First-principles data

KCu4S3 (P4/mmm), +2% biaxial strain in the (001) plane, other dimensions held by HSE06 hybrid DFT → calculated bandgap energy 0.00 eV [observed: unstrained KCu4S3 (P4/mmm): band gap = 0 eV (metallic, no gap)]
C4H8N2O4 (C2/m), +2.4% shear strain between [100] and [010] by OFR2 → calculated bandgap energy 2.91 eV
Cu2AgPTe4 (Fmm2) by HSE06 hybrid DFT → calculated bandgap energy 0.56 eV
C11H17NO3 (P1), +1.5% uniaxial strain along [001], other dimensions held by rVV10 → calculated bandgap energy 4.25 eV
AuBi3O6 (P2/m) by r2SCAN0 → calculated bandgap energy 3.29 eV
LiGaC4N4 (P-43m) by WC → calculated bandgap energy 6.10 eV
Ti3NbRu3Co (P4mm) by DFT-LDA → calculated bandgap energy 0.00 eV
FeGaCu2O4 (P-6m2) by BEEF-vdW → calculated bandgap energy 0.00 eV [observed: CuGa0.5Fe0.5O2 (alloy, delafossite, R-3m): optical gap = 3.4 eV (film, direct)]
SbPS2Se2 (P1) by evGW0@r2SCAN → calculated bandgap energy 1.91 eV
CuCo2VZr2 (C2/m) by GGA-PBEsol → calculated bandgap energy 0.00 eV
SnMnTl4F12 (R-3m) by HSE06 hybrid DFT → calculated bandgap energy 3.47 eV
Ca3BaO4 (Cmmm) by HSE06 hybrid DFT → calculated bandgap energy 4.33 eV
greenockite (cadmium sulfide) by GLLB-SC → calculated bandgap energy 2.38 eV [observed: band gap = 2.42 eV (bulk)]
V2BiInO8 (I-4) by HSE06 hybrid DFT → calculated bandgap energy 2.84 eV
Zr3TiSe6Te2 (P3m1), at 4.5 GPa by PBEsol+DMFT → calculated bandgap energy 0.00 eV
stibnite antimony trisulfide (Pnma) by HSE06+D3(BJ) → calculated bandgap energy 1.83 eV [observed: band gap = 1.72 eV (stibnite)]